Calculated properties

Q: What does PET-OMat-S (machine-learned potential) give for AgCuSnTe3 (space group P21/m)?
A: The volume per atom is 27.3 Å3/atom.

Q: What does DFT-HSE06 give for LaInOSe2 (space group Aem2)?
A: The volume per atom is 23.1 Å3/atom.

Task: estimate the DFT-PBEsol result for CaMg4Pd2 (space group P4_2/mnm).
Answer: volume per atom 20.7 Å3/atom

Task: estimate the DFT-PBEsol result for CaRhGeSi2 (space group I4mm).
Answer: volume per atom 17.6 Å3/atom

Q: What does PET-OMAD-S (machine-learned potential) give for GaAl2N2P (space group Cm)?
A: The volume per atom is 13.6 Å3/atom.

Task: estimate the r²SCAN+D3(BJ) result for HfTaSSe3 (space group Pm).
Answer: volume per atom 22.7 Å3/atom

Task: estimate the SevenNet-0 (machine-learned potential) result for La4Fe4Si5Ge3 (space group Cm).
Answer: volume per atom 18.5 Å3/atom

Task: estimate the DFT-PBEsol result for LaYPo2 (space group P4/mmm).
Answer: volume per atom 32.9 Å3/atom

Task: estimate the DFT-PBEsol result for CoCrAs2 (space group Pmn2_1).
Answer: volume per atom 13.7 Å3/atom

Q: What does SevenNet-0 (machine-learned potential) give for TlFeBr3 (space group Pnma)?
A: The volume per atom is 29.3 Å3/atom.

Task: estimate the rVV10 result for MoBrCl3 (space group C2/m).
Answer: volume per atom 24.3 Å3/atom

Task: estimate the PET-OMAD-S (machine-learned potential) result for Ba4TeSI2 (space group Cmmm).
Answer: volume per atom 37.6 Å3/atom

Q: What does PET-MAD-S 1.6 (machine-learned potential) give for HfAuZn4 (space group P6/mmm)?
A: The volume per atom is 15.6 Å3/atom.

Q: What does DFT-r2SCAN give for ZrTi2N4 (space group Cmcm)?
A: The volume per atom is 10.4 Å3/atom.

Q: What does DFT-PBEsol give for Cu3NiTe2Se2 (space group Cmm2)?
A: The volume per atom is 20.7 Å3/atom.

Task: estimate the DFT-HSE06 result for TlZnCl3 (space group C2/m).
Answer: volume per atom 30.3 Å3/atom

Q: What does SevenNet-0 (machine-learned potential) give for Sn3Pb3O8 (space group Pm) (remark: doubtful: it relaxed to a cell whose proportions differ from the given one's by over 8%)?
A: The volume per atom is 17.5 Å3/atom.

Task: estimate the DFT-r2SCAN result for Cr3Fe3GeAs2 (space group P-62m) (remark: doubtful: it relaxed to a cell whose proportions differ from the given one's by over 8%).
Answer: volume per atom 13.9 Å3/atom

Q: What does DFT-PBEsol give for LaPt (space group Cmcm)?
A: The volume per atom is 24.3 Å3/atom.

Task: estimate the SevenNet-0+D3(BJ) (machine-learned potential) result for Ga3Al2P3Sb2 (space group Imm2).
Answer: volume per atom 23.1 Å3/atom

Q: What does DFT-PBEsol give for TiPd2 (space group C2/m) (remark: doubtful: it relaxed to a cell whose proportions differ from the given one's by over 8%)?
A: The volume per atom is 14.8 Å3/atom.

Task: estimate the DFT-PBEsol result for Ba8Ir4CuAu3 (space group R3m).
Answer: volume per atom 36.0 Å3/atom

Task: estimate the MACE-MPA-0 (machine-learned potential) result for CoPtCu4Al (space group Pm).
Answer: volume per atom 12.9 Å3/atom

Q: What does DFT-r2SCAN give for Ti2GeWC4 (space group Cm)?
A: The volume per atom is 12.8 Å3/atom.

Task: estimate the DFT-PBEsol result for Ca2Rh2SnSiN2 (space group P2_1/m).
Answer: volume per atom 17.2 Å3/atom

Task: estimate the SevenNet-l3i5 (machine-learned potential) result for ZrTaSi2C4 (space group P1).
Answer: volume per atom 12.6 Å3/atom

Q: What does SevenNet-0 (machine-learned potential) give for TiAlO3 (space group Pnma)?
A: The volume per atom is 9.2 Å3/atom.

Q: What does MACE-MPA-0 (machine-learned potential) give for La2InGe2 (space group P4/mbm)?
A: The volume per atom is 26.4 Å3/atom.

Q: What does r²SCAN+D3(BJ)-ATM give for BaCaCdAs2 (space group Cmc2_1)?
A: The volume per atom is 28.0 Å3/atom.

Q: What does SevenNet-0 (machine-learned potential) give for BaCaTi2O6 (space group P4mm)?
A: The volume per atom is 12.9 Å3/atom.

Task: estimate the DFT-r2SCAN result for AgAl (space group P4/mmm).
Answer: volume per atom 16.6 Å3/atom
As measured, AgAl (R-3m) has a volume of 17.18 Å³/atom (diffraction).

Task: estimate the DFT-r2SCAN result for VCrRh10 (space group Cm).
Answer: volume per atom 13.4 Å3/atom